Calculated properties

## orthorhombic ordered Si0.5Ge0.5 (space group Imm2), substitutional arsenic impurity at the germanium site, 1-in-16 doping, with -1.2% equibiaxial strain parallel to (110)
PW91 results
calculated maximum bandgap in the neighbourhood of the Fermi energy: 0.386 eV
calculated energy gap between occupied and unoccupied states: 0.000 eV
experiment: Si0.5Ge0.5 (alloy, amorphous): optical gap 1.43 eV (film, hydrogenated a-Si,Ge:H, about 50 at.% Ge, magnetron sputtered, Tauc plot)

## monoclinic ordered AsSbSe0.5Te2.5 (space group Pm)
GLLB-SC results
calculated E_g^dir: 0.414 eV

## half-Heusler ZrCoSb, (110) facet, slab thickness = 4.3 Å
r2SCAN results
γ_surf: 1.7 J/m2

## monoclinic ordered Sn0.5Ge0.5Te (space group Cm), (010) facet, slab thickness = 6.5 Å
PBEsol results
calculated E_g^dir: 0.508 eV

## trigonal AlBN2 (space group P3m1), (11-20) facet, slab thickness = 7.1 Å
TPSS results
valence band maximum below the vacuum level: 4.9 eV

## monoclinic ordered Mg0.5Zn0.5Cl2 (space group C2/m), substitutional gallium impurity at the zinc site, with 25% gallium
HSE06@PBE results
calculated maximum bandgap in the neighbourhood of the Fermi energy: 2.969 eV
calculated energy gap between occupied and unoccupied states: 1.039 eV
total spin magnetic moment of the cell: 1 Bohr magnetons
maximum local spin moment: 0.340 Bohr magnetons

## B2 cobalt monoaluminide, (110) facet, slab thickness = 12.0 Å
LDA results
E_vac − E_F: 5.0 eV

## C49 TiSi2 (space group Cmcm)
MS2 results
average DOS within approximately ±0.4 eV of the Fermi level: 0.277 states/eV per atom

## monoclinic ordered SnTe0.5SSe0.5 (space group Cm)
r2SCAN results
remark: doubtful: it includes the strain energy of another functional's geometry
ΔE_f: -0.4 eV per atom

## rhombohedral BiSbSe3 (space group R3m), nanosheet, 1 ML
LDA results
valence band maximum below the vacuum level: 5.7 eV

## C11b Zr2Pd, (100) facet, slab thickness = 5.0 Å
PBEsol results
remark: doubtful: the cell's symmetry or starting geometry may have kept it from a lower structure
E_vac − E_F: 3.7 eV

## KRbWCl6 (space group F-43m)
PBEsol+SOC results
calculated bandgap: 0.0 eV

## trigonal SbPbAsO6 (space group P312)
MACE-MPA-0 (machine-learned potential) results
incompressibility: 99 GPa

## cubic AuSn2 (space group Fm-3m), (111) facet, slab thickness = 7.7 Å
LDA results
E_vac − E_F: 4.2 eV

## orthorhombic ordered In1.5Ga0.5NAs (space group Fmm2)
PBEsol results
mean In–neighbor distance (2 nearest neighbors): 2.256 angstrom

## WPtPd (space group Imm2), under -1.2% of biaxial strain in the (001) plane (on the ordered crystal's own axes)
BLYP results
average DOS within approximately ±0.4 eV of the Fermi level: 0.530 states/eV per atom

## ordered NbWS2Te1.5Se0.5, nanosheet
PBEsol results
remark: doubtful
average DOS within approximately ±0.4 eV of the Fermi level: 0.533 states/eV per atom

## 2H-WTe2 (space group P63/mmc), sheet, 1 layer
HSE06@PBE results
calculated bandgap: 1.5 eV
experiment: WTe2 (1T' monolayer, Pmn21): band gap 0.06 eV (monolayer, film, ARPES)

## trigonal Ga2AlP2As (space group P3m1), (11-20) facet, slab thickness = 5.9 Å
PW91 results
calculated bandgap: 0.4 eV

## trigonal ordered Mg0.5Zn0.5O (space group P3m1), (11-20) facet, slab thickness = 4.9 Å
PBE+D3 results
remark: doubtful: it includes the strain energy of another functional's geometry
γ_surf: 1.6 J/m2

## monoclinic ordered Sn0.25Si0.75 (space group P21/m)
LDA results
ΔE_f: 0.1 eV per atom

## rhombohedral FeCSe3 (space group R-3c)
PBEsol results
average DOS within approximately ±0.4 eV of the Fermi level: 0.530 states/eV per atom
spin polarization ratio near the Fermi energy: 9.14 %
maximum local spin moment: 1.378 Bohr magnetons

## orthorhombic ZrPtSi2 (space group Pmc21), (010) facet, slab thickness = 6.9 Å
PBEsol results
average DOS within approximately ±0.2 eV of the Fermi level: 0.728 states/eV per atom

## trigonal TiTa3Al2C2 (space group P3m1), neutral titanium vacancy defect, supercell size: 32 atoms, reference: pure elements
vdW-DF-C09 results
remark: doubtful: it includes the strain energy of another functional's geometry
E_form: 5.1 eV